Computed values

TlMgLi$_2$ [F$\bar{4}$3m]; DFT (r2SCAN); D$_{calc}$: 5.14 g cm⁻³; cohesive energy per atom: 1.99 eV per atom; electronic density of states at the Fermi level N(E$_F$): 0.27 per eV per atom
MoCo2B4 [Immm]; DFT (r2SCAN); modulus of rigidity (G): 198.2 GPa; Young's modulus E: 493 GPa; vs measured: Young's modulus = 420 GPa (nanoindentation)
AuK$_2$P [Cmcm]; DFT (r2SCAN); D$_{calc}$: 4.54 g cm⁻³; decomposition energy ΔE$_d$ (compound minus competing phases): -60 meV atom⁻¹; cohesive energy per atom: 2.73 eV per atom
MgRa$_2$F$_6$ [I4/mmm]; r2SCAN0; E$_{form}$: -4.09 eV per atom
ruthenium(III) bromide [Pmmn]; hybrid DFT (HSE06); computed smallest direct band-gap energy E$_g$,dir: 1.33 eV
BeK$_2$ICl$_3$ [P2$_1$]; G0W0@r2SCAN, before the exciton; computed G0W0 band gap without excitonic effects: 7.32 eV
Mn$_2$MgN$_2$ [C2/m]; r2SCAN+rVV10; max. atomic moment: 3.04 Bohr magnetons; net magnetization: 0.00 T; spin polarization ratio at the Fermi energy (absolute value): 0.0 %; E(lowest non-FM order) − E(FM): -1161 meV per magnetic atom
vanadium(II) fluoride [P2$_1$2$_1$2]; r2SCAN+U+rVV10 (remark: the magnetic order is undecided); max. atomic moment: 2.28 Bohr magnetons; net magnetization: 0.00 T; E(lowest non-FM order) − E(FM): -30 meV per magnetic atom